CaCdF6Hg (Imm2) by SevenNet-l3i5 (machine-learned potential) (remark: without LO-TO splitting) -> top zone-centre optical mode 353 cm⁻¹
Ge3OSe5 (P1) by LDA (remark: doubtful: it includes the strain energy of another functional's geometry) -> mixing energy relative to GeO2 and GeSe2 in the P3121 structure 39.68 meV/atom
LiNiZn5 (P4/mmm) by PBEsol -> atomic volume 14.0 Å³/atom
CrB-type BTa, uniaxial strain ε = +0.75% along [001] by CHGNet 0.3.0 (machine-learned potential) -> lowest zone-center optical phonon frequency (negative if imaginary) 96.14 cm⁻¹
AgCd2InS4 (I-42m), -3% (001) biaxial strain by LDA (remark: without LO-TO splitting) -> top zone-centre optical mode 326 cm⁻¹
Ba2CoCu2O2S2 (I4/mmm), pressure: 12 GPa by PET-OMat-S (machine-learned potential) (remark: doubtful: it relaxed to a cell whose proportions differ from the given one's by over 8%; without LO-TO splitting) -> top zone-centre optical mode 514 cm⁻¹
stannite Cu2ZnGeSe4 (I-42m) by LDA -> atomic volume 20.7 Å³/atom [observed: volume = 21.73 Å³/atom (diffraction)]
Cd2MgSTe3Zn (Pm) by HSE06 -> atomic volume 30.5 Å³/atom
Zn2SSe (Pmn21) by PBEsol -> lowest zone-center optical phonon frequency (negative if imaginary) 62.97 cm⁻¹, lattice thermal conductivity at 300 K, averaged over x, y and z 16.79 W m-1 K-1, average κ_L at 300 K (isotopically pure) 17.58 W m-1 K-1
CMoTi (Cm) by LDA -> mean density of states in a window of roughly ±0.2 eV centred on E_F 0.517 states/eV per atom
BiNb3Ta2 (Amm2) by LDA (remark: doubtful: it includes the strain energy of another functional's geometry) -> heat of formation 0.13 eV per atom
bromellite (BeO) by SG4 -> total (electronic + ionic) dielectric constant 7.1 [observed: static permittivity = 6.7 (at 10 GHz)]